Simulation summary

Within PBEsol+DMFT, Ni2B (dinickel boride) [I4/mcm, no. 140] is found to have a largest lasting magnetic moment of any d shell in the paramagnetic regime of 0.079 Bohr magnetons, a max. instantaneous d moment of 1.040 Bohr magnetons and a QP mass enhancement of 1.362.
CsKNaSb [P-3m1] (-4.5% uniaxial strain along [11-20]) was studied in LDA, where its atomic volume equals 37 Å³/atom.
Within PET-OMAD-S+D3(BJ) (machine-learned potential), CdI2-type hafnium(IV) sulfide (at p = 8 GPa) is found to have a lowest zone-center optical phonon frequency (negative if imaginary) of 181.2 cm⁻¹.
Co2FeSn3 [Cmmm, no. 65] was studied in HSE12s (remark: not the ground state; doubtful), where its atomic volume equals 20 Å³/atom.
Ag2ZnSiTe4 [I-42m] was studied in HSE06, where its calculated E_g equals 0.9 eV.
BeCl4Cu2 [I-42m, no. 121] (at p = 16 GPa) was studied in PBEsol, where its calculated E_g equals 2.8 eV.
Within mBJ, Ba2LaO6Ru [R-3, no. 148] (+2% axial strain along [0001] at fixed cross-section) (remark: not the ground state) is found to have a calculated E_g of 1.6 eV.
Ag3Zr2 [P4/nmm, no. 129] (-2% equibiaxial strain in (100)) was studied in r2SCAN+SOC, where its calculated E_g equals 0.0 eV.
As3AuIn4Sb2 [Imm2, no. 44] was studied in MACE-MPA-0 (machine-learned potential), where its transverse wave speed c_T in a polycrystalline solid equals 1.683 km s⁻¹ and its Debye temperature from elastic wave velocities equals 179.1 K.
Within r2SCAN+SOC, Au2KRbSSe [Amm2, no. 38] (-1% equibiaxial strain in (001)) is found to have a calculated E_g^dir of 2.361 eV.
Within r2SCAN+D3(BJ), Te4TiZr [P2/m, no. 10] (-3% axial strain along [001] at fixed cross-section) is found to have an average nearest-neighbor distance ⟨d_NN⟩ of 2.789 angstrom, a minimum first-shell coordination distance d_min of Zr of 2.840 angstrom and a longest center-to-vertex distance in the Zr coordination polyhedron of 2.872 angstrom.
Cd3Hg2S8Zn3 [P3m1, no. 156] was studied in r2SCAN, where its hole conductivity effective mass (directional harmonic mean) equals 0.407 m0.
Within r2SCAN, H8MgSrZn2 [Cmmm, no. 65] is found to have an atomic volume of 11 Å³/atom.
Mn5Ni [P-62m, no. 189] was studied in PBEsol, where its bulk modulus B_0 equals 303 GPa.
Al3InN2Sb2 [R3m, no. 160] was studied in PET-OMAD-S (machine-learned potential) (remark: without LO-TO splitting), where its highest Γ-point phonon frequency equals 701 cm⁻¹.
Within PBEsol, Cl4I2InNa3 [P-1, no. 2] (+2% equibiaxial strain in (001)) is found to have a lowest zone-center optical phonon frequency (negative if imaginary) of 24.78 cm⁻¹.
Within PBEsol, half-Heusler titanium cobalt antimonide (+0.75% equibiaxial strain in (001)) is found to have a hole conductivity effective mass (directional harmonic mean) of 0.780 m0, an E_strain of 1.638 meV/atom and a half-trace of the in-plane stress tensor (compression negative) of 2.321 GPa. Experimentally, unstrained TiCoSb (half-Heusler C1b, F-43m) has a hole mass of 0.59 m_e (single crystal, light holes, ARPES).
Within rVV10, NY2 [R-3m, no. 166] is found to have a unit-cell parameter a of 3.524 angstrom, a c-axis length of 35.49 angstrom, a mass density of 5.006 g cm⁻³ and an average nearest-neighbor distance ⟨d_NN⟩ of 2.443 angstrom.
Within SevenNet-l3i5 (machine-learned potential), CoNiPt2 [C2/m, no. 12] is found to have a lowest zone-center optical phonon frequency (negative if imaginary) of 91.28 cm⁻¹.
Within SevenNet-0 (machine-learned potential), MoAs (molybdenum monoarsenide) [P-6m2, no. 187] (-3% axial strain along [0001] at fixed cross-section) is found to have an E_strain of 14.04 meV/atom and a longitudinal stress in uniaxial tension (+) or compression (−) of -9.681 GPa.
caesium bismuth bromide perovskite (-3% equibiaxial strain in (0001)) was studied in r2SCAN (remark: without LO-TO splitting), where its highest Γ-point phonon frequency equals 195 cm⁻¹. In experiments on unstrained Cs3Bi2Br9 (P-3m1), the highest zone-centre phonon is 191.1 cm⁻¹ (powder, 295 K, Raman scattering).
Within DD-r2SCANH, double perovskite GeLa2MgO6 is found to have a calculated E_g^dir of 7.054 eV.
Hf2BTe [R-3m] was studied in PET-OMat-S (machine-learned potential) (remark: without LO-TO splitting), where its highest Γ-point phonon frequency equals 530 cm⁻¹.
AlCuNiTi [F-43m, no. 216] was studied in r2SCAN+rVV10, where its density of states within about 0.2 eV of the Fermi energy equals 0.477 states/eV per atom and its average v_F equals 3.313 10⁵ m/s.
HfPt2Se8Sn [P2/m, no. 10] (+1.2% uniaxial strain parallel to [100]) was studied in HSE06+D3(BJ), where its calculated E_g equals 0.4 eV.
BiF2SbSr2Zn2 [P4mm, no. 99] was studied in HSE06 (remark: doubtful), where its hole conductivity effective mass (directional harmonic mean) equals 0.261 m0.
Within PBEsol, CdHg2Te5Zn2 [R3m, no. 160] is found to have an atomic volume of 32 Å³/atom.
Within r2SCAN-L, FeGaSi [F-43m] (remark: doubtful: a missing or small moment may come from starting with too little spin, or none) is found to have a formation energy per atom of 0.0 eV/atom.
BaPdSr3 [I4mm, no. 107] was studied in PET-OMat-S (machine-learned potential) (remark: without LO-TO splitting), where its highest Γ-point phonon frequency equals 124 cm⁻¹.
half-Heusler HfIrSb [F-43m, no. 216] was studied in RPA@r2SCAN, where its formation energy per atom equals -1.0 eV/atom.
Within HSE06, AlP (aluminum monophosphide) [I4/m, no. 87] (at p = 1 GPa) (remark: doubtful: the cell isn't fully relaxed) is found to have a density of states within about 0.2 eV of the Fermi energy of 0.327 states/eV per atom.
Within LDA, Pb3SeTe2 [Immm] (on the lattice of Ba3SeTe2) is found to have a calculated E_g^dir of 0.716 eV.